Computed values

[SCAN] Ca6HfO8 (calcium hafnium oxide) (Fm-3m, No. 225): theoretical VBM–CBM gap = 4.69 eV
[DFT-PBEsol] SiGe (Amm2), on the lattice of SiSn: theoretical VBM–CBM gap = 0.00 eV; vs measured: Si0.5Ge0.5 (alloy, amorphous): optical gap 1.45 eV (film, hydrogenated a-Si,Ge:H, about 50 at.% Ge, glow discharge, Tauc plot)
[DFT-r2SCAN] W3TiC4 (tungsten titanium carbide) (P-6m2, No. 187): formation energy from the elements = -0.25 eV per atom
[DFT-r2SCAN] Hg2SiS4 (I-4, No. 82): hole conductivity effective mass (directional harmonic mean) = 0.956 m_e
[DFT-PBEsol] intermetallic Rh3Al (I4/mmm, No. 139): ρλ perpendicular to the c-axis = 14.54 10⁻¹⁶ Ω m², out-of-plane (c-axis) ρλ product = 17.26 10⁻¹⁶ Ω m²
[mBEEF] GaAl5As5Sb (P3m1): hole conductivity effective mass (directional harmonic mean) = 0.298 m_e
[HISS] intermetallic TiPt8 (I4/mmm, No. 139): average volume per atom = 14.9 Å³ per atom; vs measured: volume 14.96 Å³/atom (diffraction)
[DFT-PBEsol] Zr2WTiSi4 (zirconium tungsten titanium silicide) (Pm, No. 6): Θ_D (elastic) = 490.4 K
[LDA (VWN)] intermetallic TiZn2 (P-3m1, No. 164), in the ScZn2 lattice: average DOS within approximately ±0.2 eV of the Fermi level = 0.741 states/eV per atom
[DFT-r2SCAN] Zn4Cd2S3Se3 (P3m1, No. 156), +0.5% isotropic strain within the (10-10) plane: E_strain = 0.399 meV/atom, mean in-plane stress (negative in compression) = 0.552 GPa
[PET-OMat-S (machine-learned potential)] intermetallic MgLaScCd (F-43m, No. 216): formation energy from the elements = -0.16 eV per atom
[DFT-r2SCAN] ordered KBr0.25Cl0.75 (Imm2, No. 44): hole conductivity effective mass (directional harmonic mean) = 2.159 m_e, maximum zone-centre vibrational frequency of the computational cell = 159.5 cm⁻¹, excess enthalpy over a mechanical mixture of P63/mmc KCl and P63/mmc KBr = 3.983 meV/atom